| Compound | Space group | Case | experiment | Method | Remark | Average volume per atom [A^3/atom] |
|---|---|---|---|---|---|---|
| AgZnPO<sub>4</sub> | I-4 | -1.6% biaxial strain in the (001) plane | unstrained AgZnPO4 (P21/c): volume = 14.08 Å³/atom (296 K, diffraction) | PBEsol | - | 13.9 |
| Al<sub>2</sub>Ga<sub>2</sub>P<sub>3</sub>As | Fmm2 | - | - | PBEsol | - | 20.9 |
| AuAgCu | Imm2 | - | - | PBEsol | - | 15.1 |
| ZrHf<sub>2</sub>Ru | P4mm | - | - | HSE06 | - | 19.8 |
| K2BaPtO4 | I-4m2 | - | - | r2SCAN+D3(BJ)-ATM | - | 17.1 |
| Mg<sub>3</sub>Sc<sub>2</sub>Rh | P4/mmm | - | - | PBEsol | - | 20.5 |
| gamma-CuBr | F-43m | at 0.5 GPa | CuBr (F-43m) at ambient pressure: volume = 23.09 Å³/atom (diffraction) | MACE-MPA-0+D3(BJ) (machine-learned potential) | - | 22.1 |
| Fe<sub>9</sub>Ge | C2/m | at 20 GPa | - | PET-OMat-S (machine-learned potential) | - | 10.2 |
| Mg4ZnSe5 | R3m | - | - | AM05 | - | 25.6 |
| ZrPd2In | Fm-3m | - | - | r2SCAN | - | 17.8 |
| SrCd<sub>2</sub>F<sub>6</sub> | P-31m | - | - | r2SCAN+D3(BJ) | - | 16.4 |
| Sc<sub>2</sub>ZrPd<sub>3</sub> | P4/mmm | - | - | PBEsol | - | 17.5 |
| NbRh<sub>2</sub>Cu | Fm-3m | - | - | HSE06 | - | 14.1 |
| RhBiS | P213 | - | - | PET-OMat-S+D3(BJ) (machine-learned potential) | - | 19.3 |
| ZrNbVN<sub>3</sub> | P6<sub>3</sub>22 | - | - | HSE06 | - | 10.8 |
| Nb3C2P | P63/mmc | - | - | HSE06 | - | 12.5 |
| CdY<sub>2</sub>ScN | P4/mmm | - | - | PBEsol | - | 20.2 |
| AuSn | P2/m | - | AuSn (P63/mmc): volume = 22.35 Å³/atom (diffraction) | PBEsol+D3(BJ) | - | 20.3 |
| Ga2Al3N3As2 | Imm2 | - | - | TM | - | 14.7 |
| NbMoN | P4/nmm | - | - | SevenNet-l3i5 (machine-learned potential) | - | 12.8 |
| Ba<sub>2</sub>Rh | P6<sub>3</sub>mc | - | - | r2SCAN+SOC | - | 43.3 |
| Cu<sub>2</sub>SnGeO<sub>6</sub> | Pmm2 | - | - | rVV10 | not the ground state | 12.6 |
| B<sub>3</sub>N<sub>2</sub>P | I-4m2 | at 20 GPa | - | r2SCAN | - | 7.2 |
| Ba<sub>2</sub>CN<sub>2</sub>Cl<sub>2</sub> | C2/m | - | - | SG4 | - | 24.1 |